DFT results

Hf2KLaO6 (space group P4/mmm) by mBEEF (remark: doubtful) -> average electron effective mass 1.44 m₀
GaLiS4Zn2 (space group I-42m) by DFT (PBEsol) -> hole effective mass (harmonic mean over directions) 0.518 m₀, isotropic shear modulus μ (Hill approximation) 28.04 GPa, Young's modulus (Voigt–Reuss–Hill average) 73.23 GPa, C11 85.37 GPa, C12 48.90 GPa
CsRbLi2S2 (space group P4mm) by DFT (PBEsol) -> cell volume per atom 24.1 Å3/atom
Ge2Si (space group P3m1), -2.25% isotropic strain within the (0001) plane by Tersoff (force field) -> cell volume per atom 21.0 Å3/atom
Cd6S7Zn (space group R3m) by r2SCAN0 -> theoretical smallest valence-to-conduction band gap at the same k-point 3.175 eV
K3RbF4 (space group Cmmm) by DFT-LDA -> theoretical electronic band gap 5.67 eV
scheelite-type O4VY, [001] axis strained uniaxially by -2% by PET-OMat-S (machine-learned potential) -> energy difference ΔE with respect to the unstrained lattice 2.250 meV per atom, stress along the uniaxial loading direction (positive for tension) -3.004 GPa
CdI4Na2 (space group Cmmm) by DFT (PBEsol) (remark: doubtful) -> average electron effective mass 0.34 m₀
AuCaLiZr (space group F-43m) by PET-MAD-S 1.6 (machine-learned potential) -> polycrystalline longitudinal sound velocity 3.862 km/s, speed of sound (shear waves, polycrystal) 1.974 km/s, Debye temperature from elastic constants 239.1 K
Au2CdSr (space group R-3m), using the SrAu2In cell parameters by DFT (PBEsol) -> density of states within about 0.2 eV of the Fermi energy 0.393 states/eV per atom, average band velocity magnitude at E_F 8.553 10⁵ m/s, unscreened plasma energy averaged over polarisation directions 5.938 eV, intraband plasma frequency ω_p (E ∥ ab) 6.764 eV, orientation-averaged ρλ product 13.88 10⁻¹⁶ Ω m², (ρλ)_ab 11.08 10⁻¹⁶ Ω m²
B4Ca2NOZn4 (space group Cmmm), using the Ca2Co4B4ON cell parameters by PET-OMat-S (machine-learned potential) (remark: without LO-TO splitting) -> ω_max(Γ) 1661 1/cm
NaCl-type GaTe, [111] axis strained uniaxially by -2% by DFT-LDA -> wavenumber of the lowest-lying optical phonon at the Brillouin zone centre (negative if imaginary) 92.33 1/cm
Br2Cl3IRb2S (space group Fmm2) by MACE-MPA-0+D3(BJ) (machine-learned potential) (remark: without LO-TO splitting) -> ω_max(Γ) 291 1/cm
Ga2AlN2P (space group P3m1), +2% biaxial strain in the (11-20) plane by HSE06 hybrid DFT -> theoretical electronic band gap 0.00 eV
MoN (space group Pm-3m) by r2SCAN+SOC -> theoretical electronic band gap 0.00 eV; vs expt.: MoN (P63mc): band gap = 0 eV (a metal, no gap)
Ag3FSe (space group R3), using the Ag3SF cell parameters by DFT (PBEsol) (remark: doubtful) -> static k value 13.9
rocksalt CdSe by r2SCAN meta-GGA -> cell volume per atom 23.0 Å3/atom; vs expt.: CdSe (P63mc): volume = 28.05 Å³/atom (diffraction)
HfMgO6Sc2 (space group R-3) by HSE06 hybrid DFT -> cell volume per atom 12.1 Å3/atom
ordered GeSe0.5Te0.5 (space group R3m) by DFT-LDA -> cell volume per atom 24.8 Å3/atom
Al5CuTa2 (space group P4/mmm) by DFT (PBEsol) -> C33 255.9 GPa, C44 97.96 GPa, isotropic Poisson ratio (VRH) 0.249, polycrystalline longitudinal sound velocity 5.804 km/s, speed of sound (shear waves, polycrystal) 3.357 km/s, Debye temperature from elastic constants 446.2 K
ordered Sr0.5Ca0.5O (space group R-3m) by DFT (PBEsol) -> wavenumber of the lowest-lying optical phonon at the Brillouin zone centre (negative if imaginary) 137.9 1/cm, lattice thermal conductivity (κ_xx + κ_yy + κ_zz)/3 at room temperature 7.717 W m-1 K-1, lattice thermal conductivity κ_⊥ (normal to c) at room temperature 7.775 W m-1 K-1, κ_L,c(300 K) 7.602 W m-1 K-1, mean κ_lat of the monoisotopic crystal at room temperature 7.764 W m-1 K-1, average electronic part of the relative permittivity 3.894
ordered Hf0.25Zr0.5Ti0.25O2 (space group P-42m), +1% isotropic strain within the (100) plane by PET-OMat-S (machine-learned potential) -> cell volume per atom 11.2 Å3/atom
Cu2SiS3 (space group Cmc21), +1.5% biaxial strain in the (010) plane by r2SCAN meta-GGA -> static k value 9.8
As3BGaIn (space group Imm2) by optB88-vdW -> theoretical electronic band gap 0.00 eV